formula, space group, system, functional, ionization potential (IP) [eV], measured
α-CsHF₂, I4/mcm, "(100) surface, 6.1 Å film", HSE06@PBE, 9.4, -
tetragonal CaSrPBr, P4/mmm, "(110) surface, 9.2 Å film", PBEsol+D3(BJ), 3.3, -
stishovite (SiO2), P42/mnm, "(100) surface, 6.4 Å film", PBE+D3, 8.7, SiO2 (amorphous): ionisation energy 9.4 eV
Si, -, "(111) surface, 12.6 Å film, hydrogen-capped", WC, 4.8, -
hexagonal SiSn, P6₃/mmc, "(0001) surface, 13.8 Å film, hydrogen-capped", HSE06@PBE, 4.8, -
monoclinic AlGaO₃, -, "(100) surface, 17.7 Å film", PBE0@PBE, 8.6, -
rock-salt AgCl, Fm-3m, "(001) surface, 8.4 Å film", r2SCAN, 5.8, AgCl (Fm-3m): ionisation energy 7.55 eV (UPS)
orthorhombic ZnHgO₂, Cmmm, "(110) surface, 6.1 Å film", PBE, 5.5, -
orthorhombic GeSi₃, Imm2, "(010) surface, 12.8 Å film, hydrogen-capped", HSE06@PBE, 4.7, -
rhombohedral GaS, R3m, "atomically thin sheet, 4 layers", r2SCAN, 5.9, GaS (P63/mmc): ionisation energy 6.5 eV
HgZnS2, R3m, "(11-20) surface, 4.0 Å film", PBE, 5.9, -
orthorhombic Sb₂Se₃, Pnma, "atomically thin sheet, 2 layers", PBEsol+D3(BJ), 5.0, "Sb2Se3 (orthorhombic, Pbnm setting, Pnma): ionisation energy 5.13 eV ((100) face, XPS valence band edge and secondary electron cut-off)"